Simulation summary

Calculations on orthorhombic B2C2Mg (Pnnm) with AM05 yield a theoretical direct gap Eg,dir of 1.687 eV.
Calculations on Cd3SnS2Te2 (P3m1) (at 6 GPa) with DFT-r2SCAN yield a theoretical direct gap Eg,dir of 0.670 eV.
With HSEsol, we obtain for trigonal HgMg2O6Zn3 (P3m1) a theoretical direct gap Eg,dir of 1.175 eV and a directional harmonic mean hole mass ⟨1/mh*⟩⁻¹ of 1.103 m0.
With AM05, we obtain for K2NaInI4 (P2/m) a theoretical direct gap Eg,dir of 2.899 eV.
Calculations on rhombohedral AlGa3InN5 (R3m) with HISS yield a theoretical direct gap Eg,dir of 2.859 eV.
With DFT-HSE06, we obtain for monoclinic Cl4InNaRb2 (P2/m) a theoretical direct gap Eg,dir of 4.056 eV.
Calculations on Mg3Cd2ZnSe6 (P3m1) (on the lattice of Mg3Cd2ZnS6) with DFT-HSE06 yield a theoretical direct gap Eg,dir of 2.450 eV.
With WC, we obtain for Cs2Ca2SbBi (P4mm) a theoretical direct gap Eg,dir of 1.359 eV.
With DFT-HSE06, we obtain for LiZrRuP (F-43m) a theoretical direct gap Eg,dir of 2.528 eV.
Calculations on 2H-MoTe2 (P6_3/mmc) with DD-r2SCANH yield a theoretical direct gap Eg,dir of 1.343 eV. In experiments on it, the smallest direct gap is 1.03 eV (room-temperature photoluminescence).
With DFT-HSE06, we obtain for tetragonal Br2Cl4Cs2Pb (I4/mmm) (on the lattice of Cs2GeCl4Br2) a theoretical direct gap Eg,dir of 2.056 eV.
With HISS, we obtain for monoclinic MoO4S4W3 (Pm) (-2% uniaxial strain along [100]) a theoretical direct gap Eg,dir of 2.074 eV.
With sX-LDA, we obtain for rhombohedral GeSbSe3 (R-3) a theoretical direct gap Eg,dir of 0.372 eV.
With DFT-HSE06, we obtain for trigonal Br6CsHgY (P312) a theoretical direct gap Eg,dir of 3.380 eV.
Calculations on monoclinic Al2AsIn2N3 (C2) (on the lattice of In2Al2N3P) with HSE03 yield a theoretical direct gap Eg,dir of 0.779 eV.
With B3LYP+SOC, we obtain for tetragonal In2P4SiZn (I-42m) a theoretical direct gap Eg,dir of 2.245 eV.
Calculations on orthorhombic Al2As2InP (Imm2) (at 2 GPa) with DFT (LDA) yield a theoretical direct gap Eg,dir of 1.677 eV.
Calculations on tetragonal AgHg2InS4 (I-42m) with r2SCANh yield a theoretical direct gap Eg,dir of 0.841 eV.
With DFT-HSE06, we obtain for monoclinic GaMgSe2Te2Tl (C2) (+4.5% shear strain between [001] and [010]) a theoretical direct gap Eg,dir of 1.274 eV, a strain energy of 3.751 meV/atom and a shear stress of 0.865 GPa.
With MS0, we obtain for GaAl2Sb3 (I-4m2) (at 1.5 GPa) a theoretical direct gap Eg,dir of 1.080 eV.
With TPSS, we obtain for LiYSSe (R3m) a theoretical direct gap Eg,dir of 2.799 eV.
With DFT-PBEsol, we obtain for BAl3P3As (Pmm2) a theoretical direct gap Eg,dir of 0.644 eV.
Calculations on tetragonal AsCuNa2Se4 (I-42m) (on the lattice of Na2CuAsS4) with HISS yield a theoretical direct gap Eg,dir of 1.796 eV.
With AM05, we obtain for monoclinic I4In2Sr (C2/m) a theoretical direct gap Eg,dir of 2.517 eV.
Calculations on monoclinic Ca4O5Sr (C2/m) (+1.6% biaxial strain in the (001) plane) with HISS yield a theoretical direct gap Eg,dir of 6.333 eV.
Calculations on tetragonal AgCd2GaTe4 (I-42m) (+1% biaxial strain in the (001) plane) with mBJ yield a theoretical direct gap Eg,dir of 1.390 eV.
Calculations on rhombohedral Cs4P2Zn (R-3m) (+0.8% biaxial strain in the (0001) plane) with DFT-HSE06 yield a theoretical direct gap Eg,dir of 1.759 eV.
Calculations on tetragonal B3N2P (I-4m2) (-0.8% uniaxial strain along [110]) with r2SCANh yield a theoretical direct gap Eg,dir of 2.572 eV.
Calculations on wurtzite BeO (P63mc) (+2% biaxial strain in the (10-10) plane) with GLLB-SC yield a theoretical direct gap Eg,dir of 10.83 eV. As measured, unstrained BeO (wurtzite, P63mc) has a band gap of 10.6 eV.
Calculations on trigonal K2Mg2O7Si2 (P-31m) with GW (G0W0 from r2SCAN) yield a theoretical direct gap Eg,dir of 8.284 eV.
Calculations on monoclinic AgCaInSe3 (Cm) with DFT-HSE06 yield a theoretical direct gap Eg,dir of 1.320 eV.
Calculations on Ba3CaSe4 (P4/mmm) (-4.5% uniaxial strain along [110]) with DFT-HSE06 yield a theoretical direct gap Eg,dir of 2.602 eV.